When CsCl-type ScRu is calculated with r2SCAN, the elastic modulus C44 is 44.83 GPa, the ν_H is 0.329, the aggregate compressional wave velocity V_P is 5.568 km/s, the transverse acoustic velocity v_T in polycrystalline form is 2.811 km/s and the Debye characteristic temperature from elastic data is 369.3 K.
We ran GFN1-xTB (tight binding) on CuPt-ordered Ga₂PAs and found that its elastic modulus C44 is 30.40 GPa, its ν_H is 0.273, its Vickers hardness H_V from an empirical formula is 5.076 GPa, its aggregate compressional wave velocity V_P is 4.949 km/s, its transverse acoustic velocity v_T in polycrystalline form is 2.765 km/s and its Debye characteristic temperature from elastic data is 321.5 K.
When Ga₂NP (P3m1) is calculated with PBEsol, the elastic modulus C44 is 52.93 GPa.
We ran PET-MAD-S 1.6+D3(BJ) (machine-learned potential) on In3Ga3WO12 (R3) and found that its elastic modulus C44 is 67.63 GPa, its ν_H is 0.361, its aggregate compressional wave velocity V_P is 5.695 km/s, its transverse acoustic velocity v_T in polycrystalline form is 2.656 km/s and its Debye characteristic temperature from elastic data is 397.7 K.
We ran LDA on Cu₂HgBr₄ (I4̄2m) and found that its elastic modulus C44 is 8.01 GPa, its ν_H is 0.363, its aggregate compressional wave velocity V_P is 2.410 km/s, its transverse acoustic velocity v_T in polycrystalline form is 1.119 km/s and its Debye characteristic temperature from elastic data is 128.4 K.
We ran MACE-MPA-0 (machine-learned potential) on TaAs2 (I4/mmm) and found that its elastic modulus C44 is 88.41 GPa, its ν_H is 0.241, its aggregate compressional wave velocity V_P is 5.137 km/s, its transverse acoustic velocity v_T in polycrystalline form is 3.002 km/s and its Debye characteristic temperature from elastic data is 385.6 K.
We ran MEAM (force field) on Fe₃CoNi (R3m) and found that its elastic modulus C44 is 52.67 GPa, its ν_H is 0.350, its aggregate compressional wave velocity V_P is 5.747 km/s, its transverse acoustic velocity v_T in polycrystalline form is 2.764 km/s and its Debye characteristic temperature from elastic data is 409.7 K.
When Y₃AlN₄ (R3̄m) is calculated with MACE-MPA-0 (machine-learned potential), the elastic modulus C44 is 94.63 GPa, the ν_H is 0.290, the aggregate compressional wave velocity V_P is 7.177 km/s, the transverse acoustic velocity v_T in polycrystalline form is 3.901 km/s and the Debye characteristic temperature from elastic data is 548.8 K.
When Mo (Im-3m) is measured, the C44 is 110 GPa (bcc), the Poisson's ratio is 0.293 (fiber), the longitudinal speed of sound is 6.451 km/s (298 K, quasi-isotropic), the transverse speed of sound is 3510 m/s and the Debye temperature is 450 K (compiled low-temperature limit). When molybdenum (Mo) is calculated with PBE, the elastic modulus C44 is 98.76 GPa, the ν_H is 0.304, the aggregate compressional wave velocity V_P is 6.415 km/s, the transverse acoustic velocity v_T in polycrystalline form is 3.403 km/s and the Debye characteristic temperature from elastic data is 451.0 K.
We ran rev-vdW-DF2 on LiPd₂Sn (Fm3̄m) and found that its elastic modulus C44 is 50.83 GPa and its ν_H is 0.420.
When Li₂Be₂AsSb (P6̄m2) is calculated with PET-MAD-S 1.6 (machine-learned potential), the elastic modulus C44 is 13.63 GPa, the ν_H is 0.246, the aggregate compressional wave velocity V_P is 4.915 km/s, the transverse acoustic velocity v_T in polycrystalline form is 2.851 km/s and the Debye characteristic temperature from elastic data is 361.2 K.
We ran SevenNet-l3i5 (machine-learned potential) on CoNi₄Si₁₀ (I4/mmm) and found that its elastic modulus C44 is 32.14 GPa.
We ran PBE on InGaSb₂ (P3m1) (remark: doubtful) and found that its elastic modulus C44 is 18.59 GPa, its ν_H is 0.261, its Vickers hardness H_V from an empirical formula is 3.382 GPa, its aggregate compressional wave velocity V_P is 3.621 km/s, its transverse acoustic velocity v_T in polycrystalline form is 2.061 km/s and its Debye characteristic temperature from elastic data is 211.1 K.
We ran PBEsol on NaAg₃Li₄S₄ (P4̄3m) and found that its elastic modulus C44 is 18.79 GPa, its ν_H is 0.341, its aggregate compressional wave velocity V_P is 4.537 km/s, its transverse acoustic velocity v_T in polycrystalline form is 2.230 km/s and its Debye characteristic temperature from elastic data is 285.5 K.
We ran PET-OMat-S (machine-learned potential) on Hf₃Ti₂Ge₃ (P6₃/mcm) and found that its elastic modulus C44 is 73.05 GPa.
Measurements on AlAs (F-43m) find a longitudinal speed of sound of 5.7 km/s (approximate, derived from GaAs/AlAs superlattice line frequencies with elastic model, along growth axis, Raman folded acoustic phonons). Measurements on AlAs (sphalerite, F-43m) find a Debye temperature of 417 K. Measurements on AlAs (zincblende, F-43m) find a Poisson's ratio of 0.26 and a hardness of 505 kgf/mm², or 4.95 GPa. When wurtzite aluminium arsenide (P6₃mc) is calculated with CHGNet 0.3.0 (machine-learned potential), the elastic modulus C44 is 13.62 GPa, the ν_H is 0.405, the Vickers hardness H_V from an empirical formula is 1.813 GPa, the aggregate compressional wave velocity V_P is 4.579 km/s, the transverse acoustic velocity v_T in polycrystalline form is 1.828 km/s and the Debye characteristic temperature from elastic data is 215.1 K.
We ran MACE-MPA-0 (machine-learned potential) on Al3GaS6 (R3) and found that its elastic modulus C44 is 31.35 GPa, its ν_H is 0.316, its aggregate compressional wave velocity V_P is 6.784 km/s, its transverse acoustic velocity v_T in polycrystalline form is 3.521 km/s and its Debye characteristic temperature from elastic data is 448.5 K.
We ran MACE-MPA-0 (machine-learned potential) on AuNiSn₂ (P3̄1m) and found that its elastic modulus C44 is 31.83 GPa, its ν_H is 0.349, its aggregate compressional wave velocity V_P is 3.556 km/s, its transverse acoustic velocity v_T in polycrystalline form is 1.712 km/s and its Debye characteristic temperature from elastic data is 208.7 K.
We ran PET-OMAD-S (machine-learned potential) on In₃GaSb₄ (P3m1) and found that its elastic modulus C44 is 17.37 GPa.
When Cd₄ZnSe₄Te (R3m) is calculated with MACE-MPA-0+D3(BJ) (machine-learned potential), the elastic modulus C44 is 10.37 GPa, the ν_H is 0.374, the aggregate compressional wave velocity V_P is 3.325 km/s, the transverse acoustic velocity v_T in polycrystalline form is 1.491 km/s and the Debye characteristic temperature from elastic data is 163.4 K.
We ran SevenNet-l3i5 (machine-learned potential) on Cs₂BiPb₃ (R3̄m) and found that its elastic modulus C44 is 6.71 GPa, its ν_H is 0.362, its aggregate compressional wave velocity V_P is 2.121 km/s, its transverse acoustic velocity v_T in polycrystalline form is 0.986 km/s and its Debye characteristic temperature from elastic data is 96.85 K.
We ran SevenNet-0 (machine-learned potential) on VNi₄Si₁₀ (R3̄m) and found that its elastic modulus C44 is 24.50 GPa.
We ran PET-OMat-S (machine-learned potential) on W₂CoCu (P4/mmm) and found that its elastic modulus C44 is 144.7 GPa, its ν_H is 0.341, its aggregate compressional wave velocity V_P is 4.726 km/s, its transverse acoustic velocity v_T in polycrystalline form is 2.321 km/s and its Debye characteristic temperature from elastic data is 325.0 K.
We ran MACE-MPA-0 (machine-learned potential) on anti-Ruddlesden-Popper Sr₄Sb₂O and found that its elastic modulus C44 is 22.06 GPa, its ν_H is 0.234, its aggregate compressional wave velocity V_P is 4.050 km/s, its transverse acoustic velocity v_T in polycrystalline form is 2.386 km/s and its Debye characteristic temperature from elastic data is 250.7 K.
Experimentally, MgTiO3 (R-3) has a Debye temperature of 687 K (from elastic constants, from the density and sound velocities measured by Liebermann). Experimentally, MgTiO3 (ilmenite structure, R-3) has a longitudinal speed of sound of 8.38 km/s (polycrystal) and a transverse speed of sound of 4.49 km/s (polycrystal). When LiNbO3-type magnesium titanium trioxide (R3c) is calculated with rigid-ion Morse (force field), the elastic modulus C44 is 97.92 GPa, the ν_H is 0.274, the aggregate compressional wave velocity V_P is 9.265 km/s, the transverse acoustic velocity v_T in polycrystalline form is 5.170 km/s and the Debye characteristic temperature from elastic data is 788.0 K.
We ran PBEsol on Ni2AgSn (Fm-3m) and found that its elastic modulus C44 is 82.91 GPa and its ν_H is 0.397.
When half-Heusler TaFeSb (F-43m) is calculated with LDA, the elastic modulus C44 is 83.74 GPa, the ν_H is 0.293, the aggregate compressional wave velocity V_P is 5.377 km/s, the transverse acoustic velocity v_T in polycrystalline form is 2.907 km/s and the Debye characteristic temperature from elastic data is 377.8 K.
We ran PBE on Cu3Au-type HfIr₃ and found that its elastic modulus C44 is 207.5 GPa, its ν_H is 0.263, its aggregate compressional wave velocity V_P is 4.932 km/s, its transverse acoustic velocity v_T in polycrystalline form is 2.795 km/s and its Debye characteristic temperature from elastic data is 370.5 K.
When LaLuAl2O6 (P4/mmm) is calculated with MACE-MPA-0+D3(BJ) (machine-learned potential), the elastic modulus C44 is 139.6 GPa.
We ran EAM (force field) on MoTa3Co8 (P3m1) and found that its elastic modulus C44 is 49.44 GPa.
We ran PET-MAD-S 1.6 (machine-learned potential) on YInN₂ (P4/nmm) and found that its elastic modulus C44 is 115.4 GPa, its ν_H is 0.223, its aggregate compressional wave velocity V_P is 6.475 km/s, its transverse acoustic velocity v_T in polycrystalline form is 3.867 km/s and its Debye characteristic temperature from elastic data is 532.6 K.
We ran PBEsol on NaCl-type tin monoarsenide and found that its elastic modulus C44 is 23.15 GPa.